## PuClF (P6̄m2, No. 187)
DFT (r2SCAN) results
mean atomic volume: 19.1 Å³/atom

## PbBiS2F (P4/nmm)
r2SCAN+rVV10 results
mean atomic volume: 22.5 Å³/atom

## La₃Cu₂Zn₂As₄ (P3̄m1, No. 164)
DFT (r2SCAN) results
mean atomic volume: 21.6 Å³/atom

## KBa₂InI₆ (R3, No. 146)
r2SCAN+rVV10 results
mean atomic volume: 50.3 Å³/atom

## CaMnP2O7 (P-1)
r2SCAN+U results
mean atomic volume: 11.8 Å³/atom
measured: volume = 11.81 Å³/atom (diffraction)

## FeAlO2Cl2 (Pmm2)
r2SCAN+U+rVV10 results
mean atomic volume: 15.6 Å³/atom

## C₇H₁₃FeNO₉ (P1̄, No. 2)
r2SCAN+U+rVV10 results
mean atomic volume: 8.5 Å³/atom

## Pd6SnB2 (C2/m)
DFT (r2SCAN) results
mean atomic volume: 14.5 Å³/atom

## Fe₄NiGe₂ (R3̄m, No. 166)
DFT (r2SCAN) results
mean atomic volume: 12.2 Å³/atom

## Zn₃OF₄ (Cc, No. 9)
DFT (r2SCAN) results
mean atomic volume: 11.6 Å³/atom

## Ti₄Nb₃Al (P4/mmm, No. 123)
DFT (r2SCAN) results
mean atomic volume: 17.2 Å³/atom

## C₃H₅NO (P2₁/c, No. 14)
r2SCAN+rVV10 results
mean atomic volume: 9.3 Å³/atom
measured: volume = 9.04 Å³/atom (diffraction)

## Au₂GeTe₃ (Cmc2₁, No. 36)
r2SCAN+rVV10 results
mean atomic volume: 29.9 Å³/atom

## Sr3PtGa3 (C2/m)
DFT (r2SCAN) results
mean atomic volume: 27.4 Å³/atom

## Y₃AgSiSe₇ (P6₃, No. 173)
DFT (r2SCAN) results
mean atomic volume: 23.6 Å³/atom

## dichromium phosphide (P6̄2m, No. 189)
DFT (r2SCAN) results
mean atomic volume: 13.2 Å³/atom
measured: Cr2P (Imm2): volume = 12.10 Å³/atom (diffraction)